TiZrHf4N4 in P2/m, no. 10 by DFT-HSE06 -> cell volume per atom 13.5 Å^3/atom
Al6AuSi2 in P-62m, no. 189 by DFT-r2SCAN -> cell volume per atom 16.5 Å^3/atom
Ga2In2AsP3 in Pm, no. 6 by MS2 -> cell volume per atom 23.4 Å^3/atom
Al4CS2O2 in Cmc2_1, no. 36 by DFT-r2SCAN -> cell volume per atom 16.3 Å^3/atom
Rh in R-3m by optB88-vdW -> cell volume per atom 14.1 Å^3/atom [measured: Rh (Fm-3m): volume 13.75 Å³/atom (diffraction)]
zinc-blende BAs, at p = 12 GPa by PET-OMAD-S (machine-learned potential) -> cell volume per atom 12.6 Å^3/atom [measured: BAs (F-43m) at ambient pressure: volume 13.63 Å³/atom (diffraction)]
CuPdSr2 in R3m, no. 160 by DFT-PBEsol -> cell volume per atom 31.1 Å^3/atom
Ga3NAs2 in P3m1, +1.2% biaxial strain in the (10-10) plane by DFT-HSE06 -> cell volume per atom 19.1 Å^3/atom
2H-NbS2, ε_biax = -1.2% in the (0001) plane by DFT (LDA) -> cell volume per atom 17.2 Å^3/atom
RbKCd2As2 in P4mm by DFT-r2SCAN -> cell volume per atom 28.7 Å^3/atom
CoNbSi in F-43m, no. 216 by GAM -> cell volume per atom 14.4 Å^3/atom
GaCu3 in Pm-3m, no. 221 by DFT-PBEsol -> cell volume per atom 12.0 Å^3/atom
Y3Se2SF3 in R32 by DFT-HSE06 -> cell volume per atom 17.7 Å^3/atom
OsCeSi3 in I4mm, no. 107 by DFT-PBEsol -> cell volume per atom 17.2 Å^3/atom
NbPSe in Immm by SevenNet-0 (machine-learned potential) -> cell volume per atom 18.2 Å^3/atom [measured: volume 17.15 Å³/atom (diffraction)]
SnAl2Si3O11 in P1, no. 1 by HSE06+D3(BJ) -> cell volume per atom 13.2 Å^3/atom
La6N4SeS in C2/m by DFT-HSE06 -> cell volume per atom 20.9 Å^3/atom
NiTaSi in F-43m, no. 216, ε_biax = +2% in the (001) plane by TM -> cell volume per atom 15.0 Å^3/atom
GeO2 in I-4 by DFT-PBEsol -> cell volume per atom 17.1 Å^3/atom [measured: GeO2 (P42/mnm): volume 9.26 Å³/atom (diffraction)]
GaAgTe2 in P1, no. 1 by PET-MAD-S 1.6 (machine-learned potential) -> cell volume per atom 32.2 Å^3/atom [measured: GaAgTe2 (I-42d): volume 29.51 Å³/atom (diffraction)]
AlIn3N2SbP in Cm, no. 8 by DFT (LDA) -> cell volume per atom 20.1 Å^3/atom
Si4Ge3C in P-43m by DFT-r2SCAN -> cell volume per atom 18.0 Å^3/atom
MoSi2-type Ti2Pd in I4/mmm by EAM (force field) -> cell volume per atom 17.2 Å^3/atom [measured: volume 16.00 Å³/atom (diffraction)]
HgK2Se in Fm-3m, no. 225 by DFT-HSE06 -> cell volume per atom 32.4 Å^3/atom
Au2ThCs2Se4 in C2/m, no. 12 by DFT-r2SCAN -> cell volume per atom 33.4 Å^3/atom
HgNaSe in C2/m, no. 12 by DFT-PBEsol -> cell volume per atom 27.5 Å^3/atom
Ti3Pt2Al in P4/mmm by HSEsol -> cell volume per atom 15.1 Å^3/atom
Al6As5Sb in C222, at 3 GPa by PET-OMAD-S+D3(BJ) (machine-learned potential) -> cell volume per atom 22.3 Å^3/atom
InSc2LuN4 in P4/mmm, no. 123 by PET-MAD-S 1.6 (machine-learned potential) -> cell volume per atom 12.1 Å^3/atom
ZnO in F-43m, no. 216 by r2SCAN+D3(BJ) -> cell volume per atom 11.7 Å^3/atom [measured: ZnO (P63mc): volume 11.90 Å³/atom (293 K, diffraction)]
Sc2LiGa3 in P3m1 by DFT-r2SCAN -> cell volume per atom 17.8 Å^3/atom
WLuN3 in P2_1/m, no. 11 by MS0 -> cell volume per atom 14.8 Å^3/atom